Simulation summary

At the HISS level, YAP (yttrium orthoaluminate) (-1.6% (001) biaxial strain) shows a calculated bandgap of 8.11 eV.
At the DD-r2SCANH level, Zr2TiHfS6Se2 (Cm) shows a calculated bandgap of 1.21 eV.
According to SOGGA, Cd2OTe (Pnma) has a calculated bandgap of 0.00 eV.
According to HSE06, Al2AgO3Br (Cm) (using the AgAl2O3I cell parameters) has a calculated bandgap of 2.19 eV.
According to HSE06, Heusler GaMnCo2 (Fm-3m) (-2% (111) biaxial strain) has a calculated bandgap of 0.00 eV. In experiments on unstrained GaMnCo2 (Fm-3m), the band gap is 0 eV (a metal, no gap).
At the MS2 level, LiNbS3 (R3c) shows a calculated bandgap of 0.92 eV.
According to r2SCAN+SOC, AlW (P4/nmm) has a calculated bandgap of 0.00 eV.
According to MS2, ZnAuNiY (R3m) has a calculated bandgap of 0.00 eV.
According to M06, LiCsI2 (P4/nmm) (uniaxial strain ∥ [001]: -1.5%) has a calculated bandgap of 5.03 eV.
At the PBEsol level, NaBC (P63/mmc) shows a calculated bandgap of 0.83 eV.
At the HSE06 level, CdAgY4 (P4/mmm) shows a calculated bandgap of 0.00 eV.
At the HSE06 level, Ag2ZnSnTe4 (I-4) (+1.5% biaxial strain in the (001) plane) shows a calculated bandgap of 0.86 eV.
At the GW (G0W0@HSE06) level, Cs4Br3I (Cmmm) shows a calculated bandgap of 6.45 eV.
At the M05-2X level, Sc2MgGeO6 (P-3m1) (-1.6% (0001) biaxial strain) shows a calculated bandgap of 4.44 eV.
According to WC, Al2Au2Sr (I4/mmm) has a calculated bandgap of 0.00 eV.
According to WC, AgIr2 (I4/mmm) has a calculated bandgap of 0.00 eV.